* FrKI2 (R-3m, rhombohedral): vdW-DF-cx calculated smallest direct gap 3.727 eV
* Zn2SnGeBi4 (I-4, tetragonal): r2SCAN volume 33.2 Å³/atom
* ScZr3N (Pm-3m, cubic): r2SCAN volume 19.1 Å³/atom
* TiPtRu2 (P4/mmm, tetragonal): PBEsol resistivity at 300 K 18.0 μΩ cm
* ScCa2BiO6 (R3, rhombohedral): SevenNet-0 (machine-learned potential) (remark: without LO-TO splitting) highest zone-center phonon 617 cm-1
* Pt5Al3 (Cmmm, orthorhombic): PBEsol volume 14.4 Å³/atom
* B2CSe (I-42d, tetragonal), on the lattice of B2CS: r2SCAN lowest optical phonon at the zone centre (negative if imaginary) 267.3 cm⁻¹
* Zr3CoAu5Al3 (Imm2, orthorhombic): EAM (force field) (remark: doubtful: it relaxed to a cell whose proportions differ from the given one's by over 8%) shear modulus (Hill average) 12.67 GPa, Young's modulus (Hill average) 36.43 GPa, Poisson's ratio (Hill average) 0.438, longitudinal speed of sound in a polycrystal 3.329 km/s, transverse speed of sound in a polycrystal 1.105 km/s, elastic Debye temperature 141.2 K
* FrPtH (Cmcm, orthorhombic): PBEsol electron effective mass 0.32 m_e
* W2O2I7Br (P1, triclinic): rVV10 lowest optical phonon at the zone centre (negative if imaginary) 45.78 cm⁻¹
* CdZn2HgSeTe3 (Cm), -1% biaxial strain in the (001) plane: PBEsol volume 29.3 Å³/atom
* VCo2Zn (P4/mmm): HSE06 lowest optical phonon at the zone centre (negative if imaginary) 173.1 cm⁻¹
* CoPt3Si8 (Cmmm): SOGGA formation energy -0.59 eV/atom
* Cd2Mg3S3Se2 (Imm2, orthorhombic): r2SCAN hole mass (harmonic mean over directions) 0.556 m_e
* La2O2Se (P-3m1), at 2 GPa: r2SCAN volume 20.3 Å³/atom [experiment: La2O2Se (P-3m1) at ambient pressure: volume 20.44 Å³/atom (diffraction)]
* Hg3ZnS2Se2 (Cmm2, orthorhombic): PET-OMAD-S (machine-learned potential) volume 25.3 Å³/atom
* Ir2CoAl3 (P-3m1, trigonal): v2-sregTM density of states within about 0.2 eV of the Fermi level 0.441 states/eV per atom
* Nb4AuC2S (P-6m2): r2SCAN+D3(BJ) density of states within about 0.2 eV of the Fermi level 0.355 states/eV per atom
* RbBeAs (P-6m2): HSE06 formation energy -0.43 eV/atom
* CuAgCdSnS4 (I-4): HSE06 calculated band gap 1.19 eV
* BaCaSe2 (P63/mmc): HSE06+BSE binding energy of the lowest direct exciton 0.432 eV, refractive index at 589 nm with excitons 2.591
* HgCd3Se3Te (P3m1): PET-OMat-S (machine-learned potential) volume 31.6 Å³/atom
* Ti5VC6 (P-3m1): PET-OMat-S (machine-learned potential) formation energy -0.81 eV/atom
* MgAgAsO4 (Cmcm, orthorhombic): r2SCAN calculated smallest direct gap 2.494 eV
* TiPtCu2 (P4/mmm), on the lattice of HfPtCu2: r2SCAN magnetic moment 0.32 μB/atom
* Cs2LiRhCl6 (P-3m1, trigonal): vdW-DF3-opt2 (remark: doubtful) hole mass (harmonic mean over directions) 2.965 m_e
* Cu2NiSiO4 (P2/m, monoclinic), +1.6% uniaxial strain along [001]: PBE0 lowest optical phonon at the zone centre (negative if imaginary) 109.3 cm⁻¹
* β-V2O5 (P2_1/m, monoclinic), +1.2% biaxial strain in the (001) plane: PET-OMAD-S+D3(BJ) (machine-learned potential) energy relative to the unstrained cell 2.553 meV/atom, mean in-plane stress, positive in tension 3.054 GPa
* CuAu3In8 (Pm-3m, cubic): PBEsol volume 22.5 Å³/atom
* Al5NAs4 (Imm2, orthorhombic): r2SCAN lowest optical phonon at the zone centre (negative if imaginary) 80.22 cm⁻¹
* Li3TaO4 (C2/m, monoclinic): LDA calculated band gap 2.60 eV [experiment: Li3TaO4 (alloy, Fm-3m): band gap 4.65 eV]
* NbAl2 (P6/mmm, hexagonal): HISS+SOC volume 16.0 Å³/atom